{"compound": "Ga3Ru4Zr2", "space_group": "No. 12", "method": "r2SCAN", "volume [Å³/atom]": 15.5}
{"compound": "PaLa3Rb4Te8", "space_group": "No. 166", "method": "r²SCAN+rVV10", "volume [Å³/atom]": 39.9}
{"compound": "RuW2Ta3", "space_group": "No. 123", "method": "r2SCAN", "volume [Å³/atom]": 16.5}
{"compound": "YCuZn11", "space_group": "C2/m", "method": "r2SCAN", "volume [Å³/atom]": 14.9}
{"compound": "cubic perovskite NpBaO3", "method": "r2SCAN", "volume [Å³/atom]": 17.4}
{"compound": "RuCo3Y2", "space_group": "No. 194", "method": "r2SCAN", "volume [Å³/atom]": 16.1}
{"compound": "Pd7Mn", "space_group": "No. 225", "method": "r2SCAN", "volume [Å³/atom]": 14.9}
{"compound": "Cd2PuLaAs2O2", "space_group": "No. 99", "method": "r2SCAN", "volume [Å³/atom]": 20.3}
{"compound": "SrLiTeBr", "space_group": "No. 166", "method": "r²SCAN+rVV10", "volume [Å³/atom]": 31.0}
{"compound": "FeLa6Cl11", "space_group": "No. 12", "method": "r²SCAN+rVV10", "volume [Å³/atom]": 27.4}
{"compound": "TiSc2Rb3Te6", "space_group": "No. 12", "method": "r²SCAN+rVV10", "volume [Å³/atom]": 33.0}
{"compound": "Zn3CuNi2", "space_group": "No. 123", "method": "r2SCAN", "volume [Å³/atom]": 11.9}
{"compound": "Ir2Sr3O7", "space_group": "No. 139", "method": "r2SCAN", "volume [Å³/atom]": 13.2}
{"compound": "Hg2RbF8", "space_group": "No. 12", "method": "r²SCAN+rVV10", "volume [Å³/atom]": 18.5}
{"compound": "Ga3PtSr2", "space_group": "No. 69", "method": "r2SCAN", "volume [Å³/atom]": 25.1}
{"compound": "InRuLa3", "space_group": "No. 194", "method": "r2SCAN", "volume [Å³/atom]": 30.1}
{"compound": "Ca3EuN2I2", "space_group": "Pm", "method": "r2SCAN", "volume [Å³/atom]": 23.4}
{"compound": "Au2PtLa6N", "space_group": "No. 14", "method": "r2SCAN", "volume [Å³/atom]": 28.4}
{"compound": "C4H10N2O", "space_group": "No. 14", "method": "r²SCAN+rVV10", "volume [Å³/atom]": 7.6, "observed": "volume = 8.20 Å³/atom (150 K, diffraction)"}
{"compound": "BaNi8As4", "space_group": "I4/m", "method": "r2SCAN", "volume [Å³/atom]": 14.8}
{"compound": "ordered ZrSI0.5Br0.5", "space_group": "No. 25", "method": "r²SCAN+rVV10", "volume [Å³/atom]": 26.0}
{"compound": "Fe4CaSi6", "space_group": "No. 121", "method": "r2SCAN", "volume [Å³/atom]": 13.9}
{"compound": "ordered Mg0.75Zn0.25Br2", "space_group": "No. 166", "method": "r²SCAN+rVV10", "volume [Å³/atom]": 26.2}
{"compound": "NiMoSrP2", "space_group": "No. 119", "method": "r2SCAN", "volume [Å³/atom]": 18.6}